cubic perovskite strontium hafnate was studied in DFT-HSE06, where its calculated minimum direct band gap equals 5.626 eV. When SrHfO3 (Pnma) is measured, the band gap is 6.1 eV (film, spectroscopic ellipsometry).
Within r2SCAN+D3(BJ), orthorhombic BeBrCl (Ima2) is found to have a volume per atom of 24 Å³ per atom.
Within PET-OMat-S (machine-learned potential), monoclinic Zr₂TaCo₃ (Cm) is found to have an incompressibility of 149 GPa.
orthorhombic MnCoPdNi (Pmm2) was studied in DFT-r2SCAN, where its net spin moment equals 1.7 μ_B/atom.
Within SevenNet-l3i5 (machine-learned potential), LiNiO6Br (P312) is found to have an incompressibility of 59 GPa.
PtSn4 (Ccce) was studied in PET-MAD-S 1.6 (machine-learned potential), where its volume per atom equals 24 Å³ per atom. In the lab, PtSn4 (Ccce) shows a volume of 23.39 Å³/atom (diffraction).
Within DFT-PBEsol, orthorhombic HfTi₂VO₈ (Imm2) is found to have a net spin moment of 0.1 μ_B/atom.
FePd3 (Pm-3m) (on the lattice of FeCo3) was studied in PET-OMat-S (machine-learned potential), where its polycrystalline longitudinal sound velocity equals 8.046 km s⁻¹, its transverse sound velocity v_t of the polycrystalline aggregate equals 3.652 km s⁻¹ and its Θ_D (elastic) equals 550.2 K.
hcp lanthanum ((0001) biaxial strain, ε = +1%) was studied in DFT-PBE (remark: doubtful), where its elastic strain energy equals 1.040 meV atom⁻¹.
rhombohedral Cd₂AsCl (R3m) (pressurized to 2 GPa) was studied in MACE-MPA-0 (machine-learned potential), where its volume per atom equals 29 Å³ per atom.
hexagonal Co₂AgAu (P6̄m2) (+1.5% axial strain in the [11̄00] direction) was studied in DFT-PBEsol, where its lattice constant a equals 2.737 Å, its unit cell dimension c equals 17.52 Å, its ρ_calc equals 12.49 g/cm3, its avg. NN distance r_NN equals 2.686 Å, its minimum first-shell distance around Co equals 2.682 Å and its maximum distance from Co to its first-shell neighbors equals 2.737 Å.
Within DFT-PBEsol, orthorhombic Nb₄CN₃ (Cmmm) (shear strain of +3% between the [001] and [100] directions) is found to have a density of states N(E) averaged over approximately E_F ± 0.2 eV of 0.399 states/eV per atom.
Within DFT (LDA), monoclinic gallium niobate (GaNbO₄) (C2/m) is found to have an average electron effective mass of 1.57 m₀.
Within WC, trigonal ReRu (P3m1) ((0001) biaxial strain, ε = -3%) is found to have a calculated electronic band gap of 0.0 eV.
tetragonal ReGe₂ (I4/mmm) was studied in DFT-PBEsol, where its lowest zone-center optical phonon frequency (negative if imaginary) equals 154.3 cm-1.
FeCoSi4 (R-3m) (+2.4% biaxial strain in the (0001) plane, other dimensions held) was studied in DFT-PBEsol, where its density of states N(E) averaged over approximately E_F ± 0.2 eV equals 0.615 states/eV per atom and its mean in-plane stress (negative in compression) equals 9.190 GPa.
trigonal zirconium ditelluride (ZrTe₂) (P3̄m1) was studied in DFT (LDA), where its volume per atom equals 28 Å³ per atom.
Within DFT-PBEsol, trigonal ordered Ga₀.₂₅Al₀.₇₅As (P3̄m1) ((112̄0) biaxial strain, ε = -3.6%) is found to have a lattice constant a of 3.686 Å, a unit cell dimension c of 11.66 Å, a ρ_calc of 5.257 g/cm3, an avg. NN distance r_NN of 2.563 Å, a minimum first-shell distance around As of 2.552 Å and a maximum distance from As to its first-shell neighbors of 2.682 Å.
Within GW (G₀W₀@PBEsol), tetragonal ordered BaZr₀.₅Ti₀.₅O₃ (P4mm) is found to have a calculated minimum direct band gap of 4.075 eV.
A nanosheet of BiSbSeTe₂ (uniaxial strain of +1.6% in the sheet plane, transverse to the shortest primitive vector) was studied in DFT-PBE, where its calculated electronic band gap equals 0.6 eV.
Within MACE-MPA-0 (machine-learned potential), SnCdO2 (P21/m) (remark: doubtful: it includes the strain energy of another functional's geometry) is found to have an E_form of -1.2 eV atom⁻¹.
hexagonal PtSTe (P6̄m2) was studied in PBE+D3(BJ), where its density of states N(E) averaged over approximately E_F ± 0.2 eV equals 0.562 states/eV per atom.
Within MACE-MPA-0 (machine-learned potential), inverse perovskite Ba3PbO (Pm-3m) (-0.8% biaxial strain in the (001) plane) is found to have an elastic strain energy of 0.949 meV atom⁻¹ and a mean in-plane stress (negative in compression) of -0.572 GPa.
monoclinic YSc₃InN₅ (Cm) ((010) biaxial strain, ε = +1%) was studied in DFT-PBEsol, where its calculated minimum direct band gap equals 1.254 eV.
Within PET-OMat-S (machine-learned potential), rhombohedral KZn₂BO₃Cl₂ (R32) ((0001) biaxial strain, ε = +1.6%) is found to have a volume per atom of 22 Å³ per atom.
trigonal SnMoTe₄ (P3m1) (pressurized to 4 GPa) was studied in r2SCAN+rVV10, where its density of states N(E) averaged over approximately E_F ± 0.2 eV equals 0.579 states/eV per atom.
orthorhombic TiBi₂S₆ (Fdd2) was studied in DFT-PBE, where its lattice constant a equals 7.370 Å, its unit-cell parameter b equals 16.99 Å, its unit cell dimension c equals 20.56 Å, its ρ_calc equals 3.396 g/cm3, its avg. NN distance r_NN equals 2.249 Å and its minimum first-shell distance around Bi equals 2.508 Å.
Within DFT-PBEsol, orthorhombic Bi₂Al₄O₉ (Pbam) ((001) biaxial strain, ε = -1%) is found to have a maximum distance from Al to its first-shell neighbors of 1.938 Å and a lattice strain Δd/d_0 of the (001) planes of 0.553 %.
Within WC, trigonal Pb₃Si₃C₂ (P3m1) is found to have a density of states N(E) averaged over approximately E_F ± 0.2 eV of 0.382 states/eV per atom.
Within DFT-PBEsol, orthorhombic ordered Ge₀.₂₅Si₀.₇₅O₂ (Cmmm) (+1.6% equibiaxial strain in (001), other strain components zero) is found to have an orientationally averaged effective hole mass (harmonic average) of 1.291 m₀, an elastic strain energy of 7.054 meV atom⁻¹ and a mean in-plane stress (negative in compression) of 8.127 GPa.
Within DFT-r2SCAN, rhombohedral Sc₃AlO₆ (R3) is found to have an average electron effective mass of 2.54 m₀.
Within DFT-r2SCAN, cubic Ag₂SnBr₆ (Fm3̄m) is found to have an average electron effective mass of 0.48 m₀.